crystal, space group, system, functional, result, expt.
KAu2, P6/mmm, -, r²SCAN+rVV10, formation energy -0.2 eV atom⁻¹, -
hexagonal LiMgSb, "P63mc, No. 186", -, r²SCAN+rVV10, bulk modulus B0 34 GPa, -
orthorhombic Gd2MnN3, "Immm, No. 71", "Va_{N}^{0}, N-rich conditions", r2SCAN meta-GGA, ΔEf 1.3 eV, -
rhombohedral Ti2MnCo3, "R-3m, No. 166", -, r2SCAN meta-GGA, formation energy -0.2 eV atom⁻¹, -
orthorhombic Cs4BaCaH8, "Cmmm, No. 65", -, r2SCAN meta-GGA, mass per unit volume 3.24 g/cm³; formation energy with respect to competing phases 31 meV/atom; cohesive energy of the solid 2.23 eV atom⁻¹, -
rhombohedral LiAl(CO3)2, "R-3, No. 148", -, r²SCAN+rVV10, mass per unit volume 3.01 g/cm³; formation energy with respect to competing phases -65 meV/atom; cohesive energy of the solid 5.92 eV atom⁻¹, -
trigonal Ti18N11, "P3, No. 143", nonmagnetic calculation, r2SCAN meta-GGA, atomic volume 12 Å³/atom, -
orthorhombic Sm12ScPd11AgSn11, "Amm2, No. 38", -, r2SCAN meta-GGA, bulk modulus B0 94 GPa, -
rhombohedral Pb2CrTaO6, "R-3, No. 148", -, r2SCAN meta-GGA, largest site-resolved magnetic moment 2.37 μ_B; saturation magnetisation μ_0M_s 0.00 T; energetic preference for ferromagnetism over the lowest-lying alternative ordering -22 meV per magnetic atom, -
triclinic PbBiGaHf2Ti3O16, "P-1, No. 2", -, r²SCAN+rVV10, computed electronic band gap 2.1 eV, -
orthorhombic Ba3Bi2O, "Cmcm, No. 63", (1 5 0) surface plane, r²SCAN+rVV10, work function 3.0 eV, -
monoclinic CsAsS2, "C2/m, No. 12", -, HSE06 hybrid DFT, computed electronic band gap 2.4 eV, -
L12 YAl3, -, -, r2SCAN meta-GGA, formation energy -0.4 eV atom⁻¹, "YAl3 (P63/mmc): formation enthalpy = -185.6 kJ/mol, or -0.4809 eV/atom (Calvet calorimetry)"
tetragonal Cs3Mo2N5, "I41, No. 80", "Va_{N}^{0}, N-rich conditions", r2SCAN meta-GGA, ΔEf 1.9 eV, -
WNiBe, Imma, "(011) surface, no spin", r2SCAN meta-GGA, surface energy per unit area 3.1 J/m2, -
cubic La3SnN, "Pm-3m, No. 221", -, r²SCAN+rVV10, formation energy -1.2 eV atom⁻¹, -